{"compound": "In₂Ag₂SiSe₆", "space_group": "Cc, no. 9", "system": "Pb-for-In substitution (Pb_In) (site 1 of 2), substitution level 1/8", "experiment": "undoped In2Ag2SiSe6 (Cc): optical gap = 1.68 eV (single crystal, 300 K, at fixed absorption level 300 cm-1, optical transmission)", "method": "HSE06", "calculated largest eigenvalue gap in the neighborhood of the Fermi level [eV]": 0.688, "calculated E_gap (HOMO-LUMO) [eV]": 0.412, "total spin moment ms of the cell [μB]": 1, "largest single-site spin moment (m_max) [μB]": 0.215}
{"compound": "ZrCl2I2", "space_group": "P2/c", "system": "neutral I vacancy, 30-atom cell", "method": "HSEsol", "remark": "doubtful", "calculated largest eigenvalue gap in the neighborhood of the Fermi level [eV]": 1.473}
{"compound": "MgO₂", "space_group": "Pa-3, no. 205", "experiment": "MgO2 (Pa-3): optical gap = 4.41 eV (nanostructure, UV-Vis absorption)", "method": "HSE06", "calculated largest eigenvalue gap in the neighborhood of the Fermi level [eV]": 6.300, "calculated E_gap (HOMO-LUMO) [eV]": 6.300}
{"compound": "Ba2F2BrI", "space_group": "P4mm", "method": "HSE06", "calculated largest eigenvalue gap in the neighborhood of the Fermi level [eV]": 5.443, "calculated E_gap (HOMO-LUMO) [eV]": 5.443}
{"compound": "Sc2Te3", "space_group": "P-1", "system": "neutral Te vacancy (5-fold site), 30-atom cell", "method": "DD-r2SCANH", "remark": "doubtful: the moment doesn't fit the electron count, so bands are partly filled on this k-mesh", "calculated largest eigenvalue gap in the neighborhood of the Fermi level [eV]": 0.615, "calculated E_gap (HOMO-LUMO) [eV]": 0.000, "total spin moment ms of the cell [μB]": 1, "largest single-site spin moment (m_max) [μB]": 0.131}
{"compound": "AgAuK₂O₄", "space_group": "Amm2, no. 38", "system": "neutral Au vacancy (V_Au), 32-site supercell", "method": "DD-RSH-CAM", "remark": "doubtful", "calculated largest eigenvalue gap in the neighborhood of the Fermi level [eV]": 2.108}
{"compound": "Ca2HgI4", "space_group": "R-3m", "system": "Ag substituting for Hg, 1 in 4", "method": "rVV10", "calculated largest eigenvalue gap in the neighborhood of the Fermi level [eV]": 1.446, "calculated E_gap (HOMO-LUMO) [eV]": 0.000}
{"compound": "Sc3VO6", "space_group": "R-3", "method": "HSE06", "remark": "doubtful", "calculated largest eigenvalue gap in the neighborhood of the Fermi level [eV]": 2.929}
{"compound": "Cd₈S₃Se₃Te₂", "space_group": "Pm, no. 6", "method": "HSE06", "calculated largest eigenvalue gap in the neighborhood of the Fermi level [eV]": 1.278, "calculated E_gap (HOMO-LUMO) [eV]": 1.278}
{"compound": "Pb₇STe₆", "space_group": "C2/m, no. 12", "method": "r2SCANh", "calculated largest eigenvalue gap in the neighborhood of the Fermi level [eV]": 1.290, "calculated E_gap (HOMO-LUMO) [eV]": 1.290}
{"compound": "MgZn3S3Te", "space_group": "Pm", "system": "neutral S vacancy (site 3 of 3), 32-atom cell", "method": "DD-r2SCANH", "calculated largest eigenvalue gap in the neighborhood of the Fermi level [eV]": 2.369, "calculated E_gap (HOMO-LUMO) [eV]": 2.369}
{"compound": "Hg₃BeS₄", "space_group": "Cm, no. 8", "method": "HISS", "calculated largest eigenvalue gap in the neighborhood of the Fermi level [eV]": 1.526, "calculated E_gap (HOMO-LUMO) [eV]": 1.526}